Computed values

formula & symmetry & expt. & theory & bulk modulus B_0 [GPa] \\
\hline
SrIn & Fdd2 & - & r2SCAN & 30 \\
AgPtAsS2 & Cmc21 & - & r2SCAN & 102 \\
cubic Nb3Sb2Te5 & I-43m, No. 217 & - & r²SCAN+rVV10 & 102 \\
rhombohedral Sr3Ga2O6 (strontium gallium oxide) & R-3c, No. 167 & - & r2SCAN & 124 \\
calcite-type AlBO3 & - & bulk modulus 207.2 GPa (synchrotron powder XRD in a diamond anvil cell at room temperature) & r²SCAN+rVV10 & 231 \\
Cu2HgSiSeS3 & Cm & - & r2SCAN & 76 \\
triclinic AgZr15O32 (silver zirconium oxide) & P1, No. 1 & - & r2SCAN & 170 \\
orthorhombic BaCuZn2 intermetallic & Cmcm, No. 63 & - & r2SCAN & 46 \\
tetragonal Co14Pt intermetallic & P4_2/mnm, No. 136 & - & r2SCAN & 213 \\
β-Mo2HfO8 & C2/c, No. 15 & - & r²SCAN+rVV10 & 111 \\
rhombohedral Zr2Nb2C3 (zirconium niobium carbide) & R-3m, No. 166 & - & r2SCAN & 227 \\
hexagonal BaAu2 intermetallic & P6/mmm, No. 191 & - & r2SCAN & 51 \\
thiogallate-type Al2CdSe4 & - & bulk modulus 52.1 GPa (tetragonal, chalcopyrite type, 80 K, Birch-Murnaghan fit) & r²SCAN+rVV10 & 41 \\
Nb2PdSn & Immm & - & r²SCAN+rVV10 & 179 \\
orthorhombic Ca3Pd2Zn3 intermetallic & Cmcm, No. 63 & - & r2SCAN & 55 \\
orthorhombic K2NaFeO3 (potassium sodium iron oxide) & Cmme, No. 67 & - & r2SCAN & 60 \\
BaY2O4 & Pnma & - & r²SCAN+rVV10 & 128 \\
monoclinic SrTmF5 (strontium thulium fluoride) & C2/c, No. 15 & - & r2SCAN & 89 \\
trigonal TlNb6Se8 (thallium niobium selenide) & P-3, No. 147 & - & r²SCAN+rVV10 & 91 \\
spinel CdLa2Se4 & - & - & r²SCAN+rVV10 & 52 \\
monoclinic Y5Zn2 intermetallic & C2/c, No. 15 & - & r2SCAN & 34 \\
tetragonal Zr4CoCu intermetallic & P4/mcc, No. 124 & - & LDA & 130 \\
tetragonal Sc5SiS4 & I4/m, No. 87 & - & r²SCAN+rVV10 & 101 \\
TiTaAlC & P-3m1 & - & r2SCAN & 176 \\